Computed values

Compound & Symmetry & Case & Functional & Remark & Result & measured \\
\hline
Sb$_3$B$_5$N$_8$ & P3m1 & - & r²SCAN+D3(BJ)-ATM+SOC & doubtful: it includes the strain energy of another functional's geometry & energy of formation 0.13 eV per atom & - \\
Te (tellurium) & Pmc2$_1$ & - & r²SCAN+rVV10 & - & density of states within about 0.2 eV of the Fermi level 0.492 states/eV per atom; mean Fermi velocity 11.79 10⁵ m/s & - \\
Ti$_2$PbBaO$_6$ & I4mm & - & DFT-PBEsol & - & lattice constant a 5.552 Å; lattice constant c 8.162 Å; density 7.079 g/cm³; mean distance to the nearest neighbour 2.043 Å & - \\
HfRh3 & Pm-3m & -2.4% biaxial strain in the (001) plane & r²SCAN+SOC & - & volume 14.6 Å³ per atom & unstrained HfRh3 (Pm-3m): volume = 14.96 Å³/atom (diffraction) \\
hcp elemental cadmium & - & +0.75% uniaxial strain along [11-20] & PET-MAD-S 1.6 (machine-learned potential) & - & energy relative to the unstrained cell 0.097 meV/atom; uniaxial stress, positive in tension 0.083 GPa & - \\
rutile tungsten(IV) oxide & P4$_2$/mnm & - & DFT-PBE & - & density 10.56 g/cm³; mean distance to the nearest neighbour 1.985 Å; lattice constant a 5.008 Å; lattice constant c 2.706 Å; mean distance from the W site to its 6 nearest neighbours 2.037 Å & WO2 (monoclinic, P21/c): density = 10.82 g/cm³ (X-ray density) \\
In2PAs & Pm & Pm order with 56% unlike pairs & TPSS & doubtful: it includes the strain energy of another functional's geometry & energy of formation -0.19 eV per atom & - \\
diamond (carbon) & - & +1.5% biaxial strain in the (001) plane & CHGNet 0.3.0+D3(BJ) (machine-learned potential) & - & energy relative to the unstrained cell 5.082 meV/atom; mean in-plane stress, positive in tension 8.752 GPa & - \\
InKTe$_2$ & I4/mcm & +4.5% biaxial strain in the (110) plane, other dimensions held & HSE06@PBE & - & computed band gap 1.71 eV & - \\
SnTl$_2$F$_6$ & P$\bar{3}$m1 & on the lattice of Cs2SnF6 & DFT-PBE & doubtful & computed smallest direct gap 4.703 eV & - \\
anti-CdCl2-type dicesium oxide & R$\bar{3}$m & -1% biaxial strain in the (0001) plane & hybrid DFT (HSE06) & - & computed band gap 1.96 eV & unstrained Cs2O (R-3m): band gap = 2.0 eV (approximate) \\
L10 GaMn & P4/mmm & at 3 GPa & DFT (LDA) & - & density of states within about 0.2 eV of the Fermi level 0.502 states/eV per atom; mean Fermi velocity 4.915 10⁵ m/s; spin polarisation near the Fermi level -28.34 %; largest spin moment on one atom 2.414 μB & - \\
Hf$_2$BiLiO$_6$ & I$\bar{4}$2m & at 16 GPa & DFT-PBEsol & - & lattice constant a 5.413 Å; lattice constant c 7.994 Å; density 9.484 g/cm³; mean distance to the nearest neighbour 2.081 Å; shortest distance from Bi to its first shell of neighbours 2.379 Å; longest distance from Bi to its first shell of neighbours 2.379 Å & - \\
Pd$_2$Pt & Cmmm & - & WC & - & energy relative to the I4/mmm order -5.401 meV/atom & - \\
TaScSiGe & Pmc2$_1$ & - & DFT-PBE & doubtful: it includes the strain energy of another functional's geometry & energy of formation -0.51 eV per atom & - \\
Mg$_2$CaAs$_2$ & P$\bar{3}$m1 & -0.8% biaxial strain in the (0001) plane & HSE06@PBE & - & computed band gap 2.01 eV & - \\